First-principles data

formula & symmetry & functional & result & expt. \\
\hline
Be$_{3}$C$_{3}$MgSi & P2$_{1}$/m & r2SCAN meta-GGA & formation enthalpy -0.19 eV per atom & - \\
GaSbTeZn & Cm & r²SCAN+rVV10 & formation enthalpy -0.34 eV per atom & - \\
BF$_{2}$ORb & Pnma & r2SCAN meta-GGA & magnetization M 0.00 Bohr magnetons per atom & - \\
AsCsF$_{6}$ & F$\bar{4}$3m & HSE06 hybrid DFT & theoretical minimum direct band gap 8.48 eV & - \\
SrFeF4 & I4/mcm & DFT (PBE) & largest atom-resolved magnetic moment 3.35 μB; magnetization 0.00 T; lowest energy among non-FM spin configurations, referenced to FM -1 meV per magnetic atom & - \\
sulvanite-type Cu3NbTe4 & P-43m & HSE06 hybrid DFT & magnetization M 0.00 Bohr magnetons per atom & - \\
F$_{6}$HfHg & P$\bar{3}$1c & HSE06 hybrid DFT & magnetization M 0.00 Bohr magnetons per atom & - \\
Br$_{8}$CrOs & P2 & r²SCAN+rVV10 & volume 27.6 Å3/atom & - \\
La$_{2}$LiO$_{6}$Ru & R$\bar{3}$ & r²SCAN+rVV10 & volumetric mass density 6.72 g/cm^3; E$_{compound}$ − E$_{competing}$ phases 6 meV/atom; atomization energy per atom 6.15 eV per atom & - \\
Zn2SeS & P-4m2 & r2SCAN meta-GGA & magnetization M 0.00 Bohr magnetons per atom & - \\
CrO$_{4}$V & Cc & r²SCAN+U+rVV10 & volume 9.9 Å3/atom & CrO4V (Cmcm): volume = 11.38 Å³/atom (diffraction) \\
Li$_{4}$MnO$_{3}$ & I$\bar{4}$m2 & r2SCAN meta-GGA & magnetization M 0.00 Bohr magnetons per atom & - \\
InNb$_{3}$SnTa$_{3}$ & R3 & DFT (PBE) & modulus of rigidity (G) 38 GPa; modulus of elasticity in tension 106 GPa & - \\
Ba$_{3}$Ge$_{20}$In$_{3}$ & Pm$\bar{3}$n & r2SCAN meta-GGA & volumetric mass density 5.59 g/cm^3; E$_{compound}$ − E$_{competing}$ phases 47 meV/atom; atomization energy per atom 3.68 eV per atom; electronic density of states at the Fermi level N(E$_{F}$) 0.41 per eV per atom & - \\
Li$_{5}$O$_{5}$Ta & I$\bar{4}$ & r²SCANh & formation enthalpy -2.49 eV per atom & - \\
Ac$_{2}$O$_{12}$Rb$_{3}$Ta$_{3}$ & R3 & HSE06 hybrid DFT & theoretical VBM–CBM gap 4.98 eV & - \\
Na3FeO4 & P2/c & r2SCAN meta-GGA & formation enthalpy -1.61 eV per atom & - \\
Hg2GeF6 & C2/m & r²SCAN+rVV10 & formation enthalpy -2.11 eV per atom & - \\
Au$_{3}$Ga & Pmmn & r2SCAN meta-GGA & magnetization M 0.00 Bohr magnetons per atom & - \\
hexagonal EuZr$_2$NbN$_4$ & P6$_3$/mmc, hexagonal & r2SCAN meta-GGA & modulus of rigidity (G) 145 GPa; modulus of elasticity in tension 356 GPa & - \\
FeN$_{2}$Na$_{3}$ & P4$_{2}$/mnm & r2SCAN meta-GGA & largest atom-resolved magnetic moment 1.19 μB; magnetization 0.00 T; lowest energy among non-FM spin configurations, referenced to FM -8 meV per magnetic atom & - \\
CsCl-type ClTl & - & r2SCAN meta-GGA & electronic dielectric permittivity ε$_{el}$ (r2SCAN meta-GGA) 5.15 & electronic permittivity = 5 (low temperature) \\
Cs2Co2O5 & P63 & r²SCAN+U & volumetric mass density 3.93 g/cm^3; E$_{compound}$ − E$_{competing}$ phases 106 meV/atom & - \\
CsAcMo2O8 & P-3m1 & HSE06 hybrid DFT & volume 24.3 Å3/atom & - \\